Calculated properties

wurtzite gallium nitride, +2% biaxial strain in the (0001) plane by PBE -> mean atomic volume 12 Å^3/atom [measured: unstrained GaN (P63mc): volume = 11.52 Å³/atom (diffraction)]
dhcp Co in P63/mmc by PBEsol -> mean atomic volume 10 Å^3/atom [measured: Co (Fm-3m): volume = 11.17 Å³/atom (diffraction)]